Calculated properties

Sr3SbAs [P21/c] | r2SCAN+rVV10 | shear modulus 19 GPa | Young's modulus 48 GPa
CaMn(CO3)2 [R-3] | r2SCAN+U | shear modulus 39 GPa | Young's modulus 103 GPa
SnGa4S4 [Pa-3, #205] | DFT-r2SCAN | shear modulus 30 GPa | Young's modulus 72 GPa
Ir5Nb [Cmmm, #65] | DFT-r2SCAN | shear modulus 209 GPa | Young's modulus 521 GPa
orthorhombic SnCaO3 | r2SCAN+rVV10 | shear modulus 90 GPa | Young's modulus 229 GPa; vs lab value: shear modulus = 89.3 GPa (powder, ultrasonic interferometry)
HgTb4S2 [Cmcm, #63] | DFT-r2SCAN | shear modulus 36 GPa | Young's modulus 95 GPa
InBiO2 [P63/mmc, #194] | DFT-PBEsol | shear modulus 40 GPa | Young's modulus 109 GPa
Sr23CuNb4O32 [Cm] | DFT-r2SCAN | shear modulus 51 GPa | Young's modulus 129 GPa
Fe4Pt [I4/m] | DFT-r2SCAN | shear modulus 85 GPa | Young's modulus 224 GPa
La6Ge2SbTe3 [C2/m] | r2SCAN+rVV10 | shear modulus 34 GPa | Young's modulus 85 GPa
AgCsCO3 [Ibca, #73] | DFT-r2SCAN | shear modulus 10 GPa | Young's modulus 27 GPa
InBi4S7 [Cm, #8] | r2SCAN+rVV10 | shear modulus 13 GPa | Young's modulus 34 GPa
Sn4Au2Pt [C2/m, #12] | r2SCAN+rVV10 | shear modulus 33 GPa | Young's modulus 89 GPa
IrSbSe4 [C2/m, #12] | DFT-r2SCAN | shear modulus 20 GPa | Young's modulus 48 GPa
InRbO [C2/m, #12] | r2SCAN+rVV10 | shear modulus 16 GPa | Young's modulus 41 GPa
Hf2Rh5Sn [Pbam] | DFT-r2SCAN | shear modulus 100 GPa | Young's modulus 261 GPa
NiFeAs4 [P2/m, #10] | DFT-r2SCAN | shear modulus 85 GPa | Young's modulus 209 GPa
Ni2ThSi2 [I4/mmm, #139] | DFT-r2SCAN | shear modulus 82 GPa | Young's modulus 210 GPa
GaV3N [Cmcm, #63], NSP calculation | DFT-r2SCAN | shear modulus 87.6 GPa | Young's modulus 230 GPa
ScCuS2 [P3m1, #156] | r2SCAN+rVV10 | shear modulus 41 GPa | Young's modulus 107 GPa
AlReFe2 [P4/mmm, #123] | DFT-r2SCAN | shear modulus 101 GPa | Young's modulus 257 GPa
SmFe2B6 [Immm] | DFT-r2SCAN | shear modulus 170 GPa | Young's modulus 400 GPa
BeCd3Se4 [I-42m, #121] | DFT-r2SCAN | shear modulus 21 GPa | Young's modulus 57 GPa
ZrNbNi6 [Pmm2] | DFT-r2SCAN | shear modulus 77 GPa | Young's modulus 205 GPa